Computed values

iridium (Ir) by r²SCAN => average volume per atom 14.2 Å³/atom [experiment: volume 14.15 Å³/atom (diffraction)]
YC6 (Pm-3m) by SevenNet-l3i5 (machine-learned potential) => elastic constant C11 13.68 GPa, elastic constant C12 290.7 GPa, elastic constant C44 -123.3 GPa
monoclinic Pt2CoNi (P2/m, No. 10) by SevenNet-l3i5 (machine-learned potential) => Voigt–Reuss–Hill shear modulus 74.82 GPa, Young's modulus (Voigt–Reuss–Hill average) 203.8 GPa, polycrystalline Poisson's ratio ν (Hill average) 0.362, aggregate compressional wave velocity V_P 4.720 km s⁻¹, S-wave velocity of the polycrystalline material 2.194 km s⁻¹, elastic Debye temperature θ_D 308.5 K
monoclinic TiWO5 (Cc, No. 9) by PBE+U => electron band mass 1.32 m0
ZrTe2O8, sheet, on the lattice of ZrMo2O8 by GGA-PBEsol => nearest-neighbor distance averaged over all atoms 1.845 Å, z_max − z_min of the atomic positions 7.384 Å, Te-site bond length averaged over the 4 nearest neighbours 1.832 Å
Cr6PSb5 (R32) by SevenNet-l3i5 (machine-learned potential) => ΔH_f -0.02 eV atom⁻¹
wurtzite InN (P63mc) by GGA-PBEsol (remark: without LO-TO splitting) => maximum zone-center phonon frequency (no LO-TO splitting) 560 cm-1 [experiment: InN (F-43m): highest zone-centre phonon 457 cm⁻¹ (film, Raman scattering)]
Tb6Mn23P (Fm-3m) by GGA-PBE => average volume per atom 15.6 Å³/atom
24R-SiC (R3m), +3% biaxial strain in the (0001) plane by Tersoff (force field) => average volume per atom 10.9 Å³/atom [experiment: unstrained SiC (24-layer polytype, R3m): volume 10.37 Å³/atom (diffraction)]
monoclinic ordered NbAs0.5P0.5 (Cc, No. 9), (001) biaxial strain, ε = -1.6% by r²SCAN => longest Nb–X distance (X = first-shell neighbor) 2.610 Å, out-of-plane strain ε_⊥ for the (001) orientation 1.643 %
Ti2PdPtSi4 (Pm) by GGA-PBEsol => ΔH_f -0.58 eV atom⁻¹
CsCl-type CuZr, +2% equibiaxial strain in (111), other strain components zero by GGA-PBE => density of states within about 0.2 eV of the Fermi energy 1.465 states/eV per atom, average electron speed at the Fermi level 2.763 10⁵ m/s, ΔE vs. the undeformed cell 10.89 meV/atom, direction-averaged in-plane stress σ_ip (positive for tension) 4.808 GPa